First-principles data

[DFT (PBEsol)] trigonal Ca2SnTe3 (P-3m1): orientationally averaged effective hole mass (harmonic average) = 0.309 m_e, Voigt–Reuss–Hill shear modulus = 24.81 GPa, polycrystalline Young's modulus (Hill) = 62.20 GPa, c11 = 71.87 GPa, c12 = 21.04 GPa
[hybrid DFT (HSE06)] trigonal NbMoSiC3 (P3m1), P3m1 site ordering, fraction of unlike pairs = 14%: calculated bandgap = 0.00 eV
[r2SCAN+D3(BJ)] trigonal Cd2TeCl2 (P-3m1): c33 = 32.99 GPa, c44 = 13.60 GPa, Poisson's ratio (Voigt–Reuss–Hill average) = 0.283, polycrystalline longitudinal sound velocity = 3.149 km s⁻¹, S-wave velocity of the polycrystalline material = 1.731 km s⁻¹, θD from the mean sound velocity = 193.7 K
[optB88-vdW] tetragonal KHBr2 (I4/mcm), +4.5% shear deformation between [001] and [100]: orientationally averaged effective hole mass (harmonic average) = 0.991 m_e, ΔE vs. the undeformed cell = 0.945 meV per atom, τ = 0.259 GPa
[HSE06+D3(BJ)] triclinic C6H4FNO2 (P1), at 2 GPa (remark: doubtful): orientationally averaged effective hole mass (harmonic average) = 1.987 m_e
[DFT (r2SCAN)] TiVGe4 (F222): density of states within about 0.2 eV of the Fermi energy = 0.424 states/eV per atom
[DFT (PBEsol)] triclinic MgCdGe2P3As (P1): volume = 22.7 A^3/atom
[PET-OMat-S (machine-learned potential)] cubic Au7Si (Fm-3m): softest optical mode frequency at q = 0 (negative if unstable) = -46.45 cm-1
[PBEsol+DMFT] tetragonal Cr2MoZn12 (I4/m): largest lasting magnetic moment of any d shell in the paramagnetic regime = 3.475 μB, largest instantaneous d-shell magnetic moment = 3.673 μB
[DFT (r2SCAN)] monoclinic TiMnO4 (P21/c), -1% biaxial strain parallel to (001): longest center-to-vertex distance in the Mn coordination polyhedron = 1.905 angstrom, out-of-plane strain normal to (001) = 0.739 %
[PET-OMat-S (machine-learned potential)] Mo2CoNi2Si4 (P3m1): softest optical mode frequency at q = 0 (negative if unstable) = 106.6 cm-1
[TASK] tetragonal GaBP2 (P-4m2): calculated bandgap = 0.86 eV
[TM] LiVPt2 (P4/mmm): formation enthalpy = -0.51 eV atom⁻¹
[DFT (LDA)] MnFe2Ge3 (Cmmm): density of states within about 0.2 eV of the Fermi energy = 0.693 states/eV per atom, spin polarisation near the Fermi level = -49.63 %, largest local magnetic moment (spin contribution) = 1.560 μB
[r2SCAN-L] monoclinic Hf2TiPd2Ni2Sb4 (Pm): density of states within about 0.4 eV of the Fermi energy = 0.395 states/eV per atom
[MACE-MPA-0 (machine-learned potential)] orthorhombic SrInSn4 (Immm): Voigt–Reuss–Hill shear modulus = 13.07 GPa, polycrystalline Young's modulus (Hill) = 34.76 GPa, Poisson's ratio (Voigt–Reuss–Hill average) = 0.330, polycrystalline longitudinal sound velocity = 2.857 km s⁻¹, S-wave velocity of the polycrystalline material = 1.440 km s⁻¹, θD from the mean sound velocity = 155.1 K
[DFT (LDA)] trigonal Sn4TeS7 (P3m1), +1.5% biaxial strain parallel to (0001): average electron effective mass = 0.34 m_e
[optB88-vdW] tetragonal Hf4CoP (P4/mcc), under uniaxial strain of -1.5% in the [001] direction: density of states within about 0.4 eV of the Fermi energy = 0.885 states/eV per atom
[rVV10] triclinic C6H6Br2As2O (P-1): average electron effective mass = 1.83 m_e
[HSE06+D3(BJ)] C5H6IN3O2 (P212121), at 0.5 GPa: calculated smallest direct gap = 2.599 eV; vs experiment: C5H6IN3O2 (P212121) at ambient pressure: optical gap 2.53 eV (UV-Vis transmission cutoff)
[rSCAN] cubic WCu3 (Fm-3m), -3.6% biaxial strain parallel to (001): mean carrier speed at the Fermi energy = 3.586 10⁵ m/s
[DFT (r2SCAN)] orthorhombic Cu6BiSbSe8 (Amm2): a = 8.141 angstrom, cell length b = 8.053 angstrom, lattice constant c = 11.30 angstrom, mass density = 6.024 g/cc, avg. NN distance rNN = 2.425 angstrom, d_min(Sb–first shell) = 2.665 angstrom
[DFT (PBEsol)] tetragonal YNbO4, under biaxial strain of +2% in the (001) plane, other dimensions fixed: median optical transition energy E_med = 7.748 eV, ΔE vs. the undeformed cell = 10.21 meV per atom, mean biaxial stress (tension positive) = 6.836 GPa
[DFT (PBEsol)] rhombohedral Mg3ZnV2O8 (R-3m), under uniaxial strain of -1.2% in the [0001] direction: volume = 10.3 A^3/atom
[PET-OMAD-S (machine-learned potential)] rhombohedral TiNb3S6Se2 (R-3m): bulk modulus B = 59 GPa
[PET-OMat-S (machine-learned potential)] orthorhombic CoPtGeSi (Pmc21), +3.6% shear deformation between [001] and [100]: ΔE vs. the undeformed cell = 5.393 meV per atom, τ = 3.387 GPa
[SevenNet-0 (machine-learned potential)] tetragonal Li2PbNb2O7 (I4/mmm): softest optical mode frequency at q = 0 (negative if unstable) = -129.4 cm-1
[DFT (LDA)] monoclinic SiSn (Cm), under biaxial strain of -1.5% in the (001) plane, other dimensions fixed: calculated bandgap = 0.00 eV
[GAM] MgLa2ZrO6 (R-3), +1% biaxial strain in the (0001) plane: orientationally averaged effective hole mass (harmonic average) = 1.201 m_e, ΔE vs. the undeformed cell = 1.990 meV per atom, mean biaxial stress (tension positive) = 3.054 GPa
[hybrid DFT (HSE06)] Pb4Mg2Se5Te (P-3m1) (remark: without LO-TO splitting): highest phonon wavenumber at q = 0 (without LO–TO splitting) = 265 cm-1
[r2SCAN+rVV10] monoclinic HfRe2S3Se2Te (Cm), -0.8% biaxial strain parallel to (001): orientationally averaged effective hole mass (harmonic average) = 1.499 m_e, ΔE vs. the undeformed cell = 1.767 meV per atom, mean biaxial stress (tension positive) = -1.654 GPa
[PET-MAD-S 1.6 (machine-learned potential)] rhombohedral Sr2PtHg (R3m): softest optical mode frequency at q = 0 (negative if unstable) = 50.57 cm-1